Calculated properties

crystal, space group, case, experimental value, theory, remark, result
L12 FePd3, Pm-3m, -, -, LAK, -, mean atomic volume 15.4 Å^3/atom
Ni2 O4 Si1, Fd3̄m, -, "volume 9.30 Å³/atom (296 K, diffraction)", vdW-DF2, -, mean atomic volume 10.1 Å^3/atom
K2WO4, C2/m, -, "a = 12.39, b = 6.105, c = 7.56 Å (crystal structure determination, on the paper's own axes)", B3LYP, -, lattice parameter a 12.536 Å; b-axis lattice constant 6.278 Å; c-axis lattice parameter 7.676 Å; angle β between lattice vectors a and c 116.37 °
Ba1 O12 Sm2 Ti4, Pm, -, -, r2SCAN+rVV10, -, mean atomic volume 12.1 Å^3/atom
Ni3Ti-type TiPd₃, -, -, TiPd3 (Pm-3m): volume 13.94 Å³/atom (diffraction), PBE+D3, -, mean atomic volume 14.5 Å^3/atom
rock-salt AgCl, Fm3̄m, -, "C44 6.25 GPa (single crystal, 293 K, ultrasonic)", rVV10, -, elastic stiffness c33 72.4 GPa; elastic stiffness c44 5.5 GPa; elastic stiffness c66 5.5 GPa
rock-salt HfC, -, -, "formation enthalpy -227 kJ/mol (298 K, combustion calorimetry)", "r2SCAN+rVV10, corrected for spin-orbit coupling", -, formation energy -1.12 eV per atom
Bi1 I1 O4, Pca2₁, -, -, "HSE06, corrected for spin-orbit coupling", -, formation energy -0.54 eV per atom
In1 Te1, Fm3̄m, -, a = 6.16 Å (diffraction), revPBE+D3, -, lattice parameter a 6.154 Å
CeRu4Sb12, Im-3, -, -, revPBE+D3, -, formation energy -0.36 eV per atom
C15 HfV₂, -, -, -, optB88-vdW, -, total magnetic moment per atom 0.00 μ_B/atom
B2 TlCl, -, -, a = 3.843 Å (CsCl type (B2)), vdW-DF2, -, lattice parameter a 3.981 Å
cubic GaMo₄S₈, -, with r2SCAN cell and atomic positions, -, HSE06, -, calculated VBM–CBM gap 0.85 eV
Gd1 H2 N1 O5, P2₁, -, -, revPBE+D3, in its own antiferromagnetic order, total magnetic moment per atom 0.00 μ_B/atom
La1 Pt1, Cmcm, -, -, SCAN, -, mean atomic volume 24.9 Å^3/atom
Cl1 O3 Pb1 V1, Pnma, -, -, r2SCAN+rVV10, -, formation energy -2.14 eV per atom
PbBrF, P4/nmm, -, -, revTPSS, -, calculated VBM–CBM gap 2.64 eV
Ir1 Mn1 Sn1, F4̄3m, -, -, revPBE+D3, -, formation energy -0.05 eV per atom
Au1 La1, Pnma, -, -, "PET-MAD (a learned potential that was trained on r2SCAN), at its own relaxed structure and not DFT's", -, formation energy -0.88 eV per atom
ceria (CeO₂), Fm3̄m, with r2SCAN cell and atomic positions, "band gap 3.2 eV (fluorite, single crystal, UV-visible absorption)", TASK, -, calculated VBM–CBM gap 2.42 eV
Ba1 Cu1 F1 Te1, P4/nmm, -, -, r2SCANh, -, mean atomic volume 23.0 Å^3/atom
CaV2O6, C2/m, -, -, vdW-DF2, -, mean atomic volume 15.0 Å^3/atom
Lu5Ge3, P63/mcm, -, "a = 8.24, c = 6.17 Å (hexagonal)", optB88-vdW, -, lattice parameter a 8.250 Å; c-axis lattice parameter 6.185 Å
δ-Er₂S₃, -, -, -, BEEF-vdW, -, formation energy -2.11 eV per atom